M'-LuO₄Ta in No. 13 was studied in RS-DDH, where its calculated minimum direct band gap equals 6.422 eV.

Cd₃MgSSe₃ in No. 156 (-1.5% biaxial strain in the (0001) plane) was studied in r2SCANh, where its calculated minimum direct band gap equals 2.043 eV.

As measured, unstrained La2O7Sn2 (pyrochlore, Fd-3m) has a band gap of 4.5 eV. La₂O₇Sn₂ in No. 227 (+3% uniaxial strain along [110], other dimensions held) was studied in GW (G0W0 from r2SCAN), where its calculated minimum direct band gap equals 4.284 eV.

Within HSE06, GaIn₃Sb₄ in No. 121 (-2% uniaxial strain along [110]) is found to have a calculated minimum direct band gap of 0.271 eV.

Within HSE06, LuGaH4F2 in I4/mmm is found to have a calculated minimum direct band gap of 4.474 eV.

Hf₅S₆Te₄ in No. 156 (+2.25% biaxial strain in the (0001) plane) was studied in r2SCAN+D3(BJ), where its calculated minimum direct band gap equals 0.443 eV.

Within HSE06, Ba₆MoO₁₂W in No. 148 (+2% biaxial strain in the (10-10) plane, other dimensions held) is found to have a calculated minimum direct band gap of 3.968 eV and a mean in-plane normal stress in the tension-positive convention of 3.516 GPa.

Ga₃In₄P₆Sb in No. 160 was studied in HSE06, where its calculated minimum direct band gap equals 0.324 eV and its directional harmonic mean hole mass ⟨1/mh*⟩⁻¹ equals 0.195 m_0.

GeSc₄Se₇ in No. 164 was studied in HSE12s, where its calculated minimum direct band gap equals 1.915 eV.

Within PBEsol, C₆HfSi₄Zr in No. 8 is found to have a calculated minimum direct band gap of 0.333 eV.

Within evGW0@r2SCAN, a two-dimensional crystal of Cl₂Mg (+0.5% biaxial strain in its plane) (remark: doubtful) is found to have a calculated minimum direct band gap of 10.29 eV.

CSe₂ in No. 167 was studied in rev-vdW-DF2, where its calculated minimum direct band gap equals 2.081 eV.

Within EV93, C₁₈H₁₆N₂O₄ in No. 2 (at 4.5 GPa) is found to have a calculated minimum direct band gap of 2.465 eV.

Au₃CuO₈Rb₄ in No. 8 was studied in PBEsol (remark: doubtful: two programs disagree under PBEsol), where its calculated minimum direct band gap equals 0.657 eV.

Within GW (G0W0 from PBE), KSnSb in P63mc is found to have a calculated minimum direct band gap of 0.438 eV.

AuInGeSe2S2 in C2 (+1.6% uniaxial strain along [100]) was studied in GLLB-SC, where its calculated minimum direct band gap equals 1.702 eV.

As measured, O3PbSn (Fd-3m) has a band gap of 2.8 eV (powder, UV-vis diffuse reflectance). Within LDA, cubic perovskite O₃PbSn in No. 221 is found to have a calculated minimum direct band gap of 2.128 eV.

AlGaIn₅N₇ in No. 160 (-1.5% uniaxial strain along [0001]) was studied in PBEsol+D3, where its calculated minimum direct band gap equals 0.736 eV.

wurtz-stannite Cu₂MgSe₄Si (+4.5% biaxial strain in the (010) plane) was studied in PBEsol, where its calculated minimum direct band gap equals 0.585 eV.

Within GW (G0W0 from r2SCAN), C₆H₃Cl₃ in No. 15 (-0.8% biaxial strain in the (001) plane) is found to have a calculated minimum direct band gap of 6.383 eV.

Within r2SCAN, CuCdAlSe3 in Cm is found to have a calculated minimum direct band gap of 0.629 eV.

Within PBEsol, Ag₃AsS₄ in No. 31 (+1% biaxial strain in the (100) plane) is found to have a calculated minimum direct band gap of 0.270 eV.

Within mTASK, C6H5ClN2O2 in Pc is found to have a calculated minimum direct band gap of 2.219 eV.

O₄Ru in No. 15 was studied in TASK, where its calculated minimum direct band gap equals 3.320 eV.